* Ru2NiAl3 in Cmmm: DFT (r2SCAN) V/N 13 Å^3/atom
* ZnTe: PET-MAD-S 1.6 (machine-learned potential) V/N 29 Å^3/atom; vs experimental value: volume 28.22 Å³/atom (diffraction)
* Sc2Co3Ga in R-3m: DFT (r2SCAN) V/N 14 Å^3/atom
* B2 AlPt in Pm-3m: DFT (r2SCAN) V/N 14 Å^3/atom
* Ba₃Mn₂S₆ in I4/mmm, tetragonal: hybrid DFT (HSE06) V/N 26 Å^3/atom
* KHO in Cmc21: DFT-PBEsol V/N 13 Å^3/atom; vs experimental value: KHO (P21/c): volume 14.04 Å³/atom (diffraction)
* AlBr₂ in C2/m, monoclinic: r2SCAN+D3(BJ) (remark: doubtful: it relaxed to a cell whose proportions differ from the given one's by over 8%) V/N 32 Å^3/atom
* TlInF₂ in Imma, orthorhombic: vdW-DF-cx V/N 21 Å^3/atom
* Ta₈In in I4/mmm, tetragonal: r2SCAN+SOC V/N 18 Å^3/atom
* La₃P₂S in Immm, orthorhombic: MACE-MPA-0 (machine-learned potential) V/N 27 Å^3/atom
* Ti₂Al₂CN in Imm2, orthorhombic: DFT (LDA) V/N 12 Å^3/atom
* Cu₃Sc₃SiSe₈ in P-4, tetragonal, (001) plane strained biaxially by -2.4%: PET-OMAD-S (machine-learned potential) V/N 24 Å^3/atom
* FeB₂ in Pnma, orthorhombic, P = 10 GPa: DFT-PBEsol V/N 7 Å^3/atom; vs experimental value: FeB2 (P6/mmm) at ambient pressure: volume 8.12 Å³/atom (diffraction)
* Mo₂Ru₄AgAl in R-3m, rhombohedral, uniaxial [0001] strain of -3.6%: hybrid DFT (HSE06) V/N 14 Å^3/atom
* Zr₂PdAu in P4/mmm, tetragonal: DFT (r2SCAN) V/N 19 Å^3/atom
* rhombohedral Ca₃SiO₅ in R3m, rhombohedral, (10-10) plane strained biaxially by -2.4%: PET-OMAD-S+D3(BJ) (machine-learned potential) V/N 13 Å^3/atom; vs experimental value: unstrained Ca3SiO5 (R3m): volume 13.10 Å³/atom (diffraction)
* L21 Cu₂ZnAl in Fm-3m, cubic: DFT (LDA) V/N 12 Å^3/atom
* HfInZn in P4/nmm: DFT-PBEsol V/N 20 Å^3/atom
* LaMoN₃ in Pmc2₁, orthorhombic, uniaxial [010] strain of +0.8%: r2SCAN+SOC V/N 13 Å^3/atom
* W₃Pt in P2/m, monoclinic: MACE-MPA-0 (machine-learned potential) V/N 16 Å^3/atom
* Na₂SiN₂ in C2/m, monoclinic: DFT (r2SCAN) V/N 15 Å^3/atom
* GeTiO₄ in Cc, monoclinic, (100) plane strained biaxially by -2%: DFT (r2SCAN) (remark: doubtful) V/N 20 Å^3/atom
* CsLiSnBr₄Cl₂ in C2, monoclinic, (001) plane strained biaxially by -3%: WC V/N 34 Å^3/atom
* BaNb₂O₆ in C2/m, monoclinic: DFT-PBEsol V/N 15 Å^3/atom; vs experimental value: BaNb2O6 (P21/c): volume 13.86 Å³/atom (diffraction)
* In₂Ga₂As₃Sb in Cmm2, orthorhombic: sX-LDA V/N 26 Å^3/atom
* HfTiZn₄Al₂ in P-6m2, hexagonal: DFT-PBEsol V/N 16 Å^3/atom
* PbSi₂ in P2/m, monoclinic: DFT (r2SCAN) V/N 26 Å^3/atom
* SrCa₃Pt₄Ga₂ in C2, monoclinic: MACE-MPA-0 (machine-learned potential) V/N 22 Å^3/atom
* Sn₄Se₃Te in R-3m, rhombohedral, (0001) plane strained biaxially by +0.75%: HISS V/N 28 Å^3/atom
* MgNb₂O₆ in C2/m, monoclinic: SevenNet-0 (machine-learned potential) V/N 13 Å^3/atom; vs experimental value: MgNb2O6 (Pbcn): volume 11.31 Å³/atom (diffraction)
* MgLiAgTiSe₄ in I-4, tetragonal: HISS V/N 25 Å^3/atom
* CoPd in P4/mmm: DFT-PBEsol V/N 13 Å^3/atom